Computed values

Formula	Symmetry	Functional	Remark	Result	experiment
Na2Sr3PbO6	C2/m, monoclinic	r2SCAN meta-GGA	-	VB1–VB2 splitting 0.00 eV	-
Co3B	Pnma	r2SCAN meta-GGA	-	450 nm reflectance 58 %; 550 nm reflectance 59 %; 633 nm reflectance 62 %; 650 nm reflectance 62 %	-
Sc2Co6B	I4/mmm, tetragonal	r2SCAN meta-GGA	-	rigidity modulus 65.3 GPa; Young's modulus (Y) 172 GPa; negative ratio of transverse to axial strain 0.32; ρ_calc 7.08 g/cc; bulk modulus of elasticity 155 GPa; universal anisotropic index 0.67	-
Mo6ZnSi	Pm-3	r2SCAN meta-GGA	-	abs. cross section per particle volume (small sphere in water, 400–700 nm) 8.5 μm²/μm³; abs. cross section per particle volume (small sphere in water, 700–1350 nm) 3.4 μm²/μm³	-
FeNi2Zn	P4/mmm, tetragonal	r2SCAN meta-GGA	-	calculated E_gap 0.00 eV	-
Ba2Zn3InGa4	P-4m2	r2SCAN meta-GGA	-	cell volume per atom 22.8 Å³/atom	-
Ti2TaNb	Cmcm, orthorhombic	r2SCAN meta-GGA	-	λ at the reflectance dip 450 nm; reflectivity at the dip 47 %	-
Pu5Os3	I4/mcm, tetragonal	r2SCAN meta-GGA	-	cell volume per atom 21.9 Å³/atom	volume = 20.96 Å³/atom (diffraction)
PbY6O12	P-1, triclinic	r2SCAN shifted to the HSE06 gap	-	calculated blueshift of the absorption onset from the bandgap 0.18 eV; direct absorption onset at α = 10 μm⁻¹ 2.15 eV; absorption coefficient at 589 nm from direct transitions 6.0 per μm; ideal solar cell efficiency for a 0.5 μm thick absorber with direct absorption only 22.6 %	-
Na3WF8	C2/c, monoclinic	r2SCAN+U	-	spin splitting between the valence band edges 2.48 eV; opposite-spin CBM relative to the overall CBM 0.07 eV	-
Sc3Ru3SiP2	P-62m, hexagonal	r2SCAN meta-GGA	-	ε″ (interband, 3 eV) 18; ε″ (interband, 5 eV) 9.3	-
ZnHf4N2S	P-6m2	r2SCAN meta-GGA	-	cell volume per atom 14.9 Å³/atom	-
Fe2RhCu	Cmmm, orthorhombic	r2SCAN meta-GGA	-	ε″ (interband, 0.5 eV) 38; ε″ (interband, 0.75 eV) 30; ε″ (interband, 1 eV) 33; ε″ (interband, 1.25 eV) 30; ε″ (interband, 1.5 eV) 28; ε″ (interband, 2 eV) 25	-
SrCoPuO5	C2/c	r2SCAN+U	-	minimum Co–O interatomic distance 1.94 Å; minimum Pu–O interatomic distance 2.01 Å; minimum Sr–O interatomic distance 2.44 Å	-
Fr4AmO4	C2/m, monoclinic	r2SCAN+rVV10	-	average QTAIM charge of Fr 0.77 e; average QTAIM charge of Am 2.23 e; average QTAIM charge of O -1.32 e	-
V3Cr2Co	P4/mmm, tetragonal	r2SCAN meta-GGA	-	magnetic moment at the Cr site -1.47 μ_B; magnetic moment at the Co site 1.16 μ_B	-
Ni5Pt4Cu4	I4/m, tetragonal	r2SCAN meta-GGA	-	zz component of the Cu electric-field-gradient tensor in its principal axis system -1.02 ×10²¹ V/m²; (V_xx − V_yy)/V_zz at the Cu site 0.72; absolute value of the nuclear quadrupole coupling constant of copper 5.41 MHz; max. NQR freq. (Cu) 2.93 MHz	-
NaTl (sodium thallide)	P63/mmc, hexagonal	r2SCAN meta-GGA	-	DOS at the Fermi level 0.17 per eV per atom	-
Hf4AlC2S	P-6m2	r2SCAN meta-GGA	-	ε″ (interband, 0.5 eV) 38; ε″ (interband, 0.75 eV) 36; ε″ (interband, 1 eV) 28; ε″ (interband, 1.25 eV) 20; ε″ (interband, 1.5 eV) 21; ε″ (interband, 2 eV) 15	-
NdScSb	I4/mmm, tetragonal	r2SCAN+rVV10	4f levels left out	DOS at E_F with SOC 0.88 per eV per atom	-
MnCr2Se3S	Cm, monoclinic	r2SCAN meta-GGA	-	E_hull 30 meV atom⁻¹; cohesive energy per atom 3.89 eV atom⁻¹; ρ_calc 5.12 g/cc	-
Sc3Zn4Ga4	Immm, orthorhombic	r2SCAN meta-GGA	-	bulk elastic modulus 89 GPa	-
Sr3IrAg	C2/m, monoclinic	r2SCAN meta-GGA	-	volume scaling exponent of the magnetic moment -0.50; bulk modulus of elasticity 17.4 GPa	-
V6Mo	C2/m, monoclinic	r2SCAN meta-GGA	-	DOS at the Fermi level 1.23 per eV per atom	-
La2Ru3Ir	R-3m	r2SCAN meta-GGA	-	rigidity modulus 13.5 GPa; Young's modulus (Y) 39.4 GPa; negative ratio of transverse to axial strain 0.46; ρ_calc 11.3 g/cc; bulk modulus of elasticity 159 GPa; universal anisotropic index 7.5	-
Y3AuN	Cmcm	r2SCAN meta-GGA	-	total magnetic moment per atom 0.23 μB per atom	-
TlGaSiF6	P3m1, trigonal	r2SCAN meta-GGA	-	effective mass of holes in the a–b plane 2.1 m_e; effective mass of holes in the c direction 42 m_e	-
Rb2SrMnI6	R-3, rhombohedral	r2SCAN+U+rVV10 shifted to the HSE06 gap	-	static refractive index n(0) 1.89; ion-clamped dielectric constant 3.57; refractive index n (λ = 589 nm) 1.95; Δn(λ → ∞) 0.013; birefringence Δn at 589 nm 0.013; Abbe number V_d 22	-
LaZn2Al	Amm2	r2SCAN meta-GGA	-	plasma frequency 2.37 eV; √⟨v_F²⟩ 3.77 ×10⁵ m/s; ρ_0λ product 37.6 ×10⁻¹⁶ Ω m²; lowest free-carrier plasma energy 2.19 eV; Drude plasma energy (maximum over directions) 2.50 eV; ρλ product along the best axis 34.7 ×10⁻¹⁶ Ω m²	-
Cs2Pd2Au	R-3m, rhombohedral	r2SCAN+rVV10	-	volume magnetization μ_0M 0.015 T; spin polarization at the Fermi level 16 %	-
ZrRhPdGa	F-43m, cubic	r2SCAN meta-GGA	-	minimum Rh–Ga interatomic distance 2.75 Å; minimum Zr–Pd interatomic distance 2.75 Å; minimum Zr–Rh interatomic distance 2.75 Å	-
Ba2PbF8	Cm, monoclinic	r2SCAN meta-GGA	-	rigidity modulus 23.0 GPa; Young's modulus (Y) 59.5 GPa; negative ratio of transverse to axial strain 0.29; ρ_calc 6.13 g/cc; bulk modulus of elasticity 36.3 GPa; universal anisotropic index 5.1	-